First-principles data

compound; symmetry; system; theory; volume [Å³ per atom]; expt.
Sn2Zn3Pt3; Pmm2, no. 25; -; MACE-MPA-0 (machine-learned potential); 17; -
Ge2SiC; Cm, no. 8; +3% uniaxial deformation along [001]; r²SCAN; 16; -
Al2Ga2In3As7; R3m, no. 160; -0.5% biaxial strain parallel to (0001); PET-OMat-S (machine-learned potential); 26; -
germanium(IV) selenide (GeSe2); P-3m1, no. 164; -; PBE+D3(BJ); 22; -
potassium trifluorocobaltate(II) (KCoF3); P4/mmm, no. 123; -1% uniaxial deformation along [100]; AM05; 13; unstrained KCoF3 (Pm-3m): volume = 13.49 Å³/atom (diffraction)
TiZrFeSrO6; F-43m, no. 216; -; PBE; 13; -
SnAl2Ga2O8; C2/m, no. 12; -; r²SCAN; 11; -
TiCo; Pm-3m, no. 221; -; revTPSS; 13; -
IrMo2HfO8; C2/m, no. 12; -; PET-OMat-S (machine-learned potential); 12; -
TiMoAl4; Amm2; -2% biaxial strain in the (010) plane; PET-OMat-S (machine-learned potential); 15; -
ZrHfCN; Pm, no. 6; +1% uniaxial deformation along [010]; PBEsol; 12; -
Fe; Im-3m; -; MACE-MPA-0 (machine-learned potential); 12; volume = 11.84 Å³/atom (diffraction)
ordered Hf0.5Ti0.5O2; I41md, no. 109; +2.25% biaxial strain parallel to (001); PBEsol; 12; -
wurtzite CuCl; P63mc; -1% biaxial strain in the (0001) plane; GFN1-xTB (tight binding); 21; unstrained CuCl (P63mc): volume = 21.25 Å³/atom (diffraction)
Al3Ga2N4As; Imm2, no. 44; -; LDA; 12; -
AlSc5N6; C2/m, no. 12; +0.75% uniaxial deformation along [100]; r²SCAN; 11; -
Mg2HfTiO6; Fm-3m; -; r²SCAN; 12; -
NbCrCSi; R3m, no. 160; at a pressure of 4.5 GPa; MACE-MPA-0 (machine-learned potential); 12; -
Ge4SSe2Te; Pm; -; rev-vdW-DF2; 24; -
InCu2ScO4; C2/m, no. 12; -1.5% biaxial strain parallel to (001); MACE-MPA-0 (machine-learned potential); 14; -
HfTiGe2Si2; C2; +1.6% uniaxial strain along [001]; r²SCAN; 16; -
Ti3VWC5; R3m; -; GFN1-xTB (tight binding); 9; -
ordered RbCaAs0.5Sb0.5; P4mm, no. 99; +0.5% biaxial strain parallel to (001); PBEsol+D3(BJ); 35; -
monoclinic InSe; C2/m; -; PBEsol+D3(BJ); 24; -
MgZnO2; R3m; -; LDA; 11; -
Nb2HfN3; P-3m1, no. 164; at a pressure of 2.5 GPa; r²SCAN; 11; -
β-cristobalite silicon(IV) oxide; I-42d, no. 122; +0.5% biaxial strain parallel to (001); Vashishta (force field); 15; unstrained SiO2 (P3121): volume = 12.56 Å³/atom (diffraction)
AuSbSSe; R3m; at 2 GPa; PBEsol; 27; -
rutile tin(IV) oxide; P42/mnm, no. 136; -; PBE; 13; volume = 11.97 Å³/atom (diffraction)
ordered In0.5Ga0.5As; P3m1, no. 156; -; PW91; 27; -
ordered Ba0.5Sr0.5ZrO3; Imm2, no. 44; -; PBE; 15; -
HgZnSnTe3; Imm2, no. 44; -; r²SCAN; 36; -